VS (Pnma): theory against experiment

Volume: calculated: DFT-HSE06 13.34 Å³/atom; rev-vdW-DF2 13.42 Å³/atom; DFT-PBE 13.57 Å³/atom; MACE-MPA-0 (machine-learned potential) 13.3 Å³/atom; BEEF-vdW 13.93 Å³/atom; DFT-r2SCAN 13.51 Å³/atom; AM05 12.93 Å³/atom; MS0 13.56 Å³/atom; PET-OMat-S (machine-learned potential) 13.58 Å³/atom; DFT-PBEsol 12.99 Å³/atom; HSE12 13.33 Å³/atom; DFT (LDA) 12.79 Å³/atom; optB86b-vdW 13.36 Å³/atom; SevenNet-0 (machine-learned potential) 13.46 Å³/atom | experiment: 14.11 Å³/atom (diffraction)